| compound | space group | system | measured | method | remark | result |
|---|---|---|---|---|---|---|
| SnGeSe2 | Pmc21 | sheet, 1 layer | - | DFT (LDA) | doubtful | VBM depth below vacuum 5.0 eV |
| orthorhombic MgSiN₂(100) | - | 8.0 Å film | MgSiN2 (Pna21): smallest direct gap = 6.35 eV (film, optical transmittance) | HSE06@PBE | - | calculated direct band gap 3.451 eV |
| orthorhombic Hf₂CSi(100) | Imm2, #44 | 4.6 Å film | - | DFT-PBEsol | - | work function φ 4.1 eV |
| monoclinic Si₆CSn₅ | Cm, #8 | - | - | DFT-PBE | - | length of lattice vector a 17.02 Å; b 3.191 Å; unit-cell edge length c 9.872 Å; mass per unit volume 4.798 g cm⁻³; average nearest-neighbour interatomic distance 2.356 Å; ∠(a, c) of the conventional cell 92.71 degrees |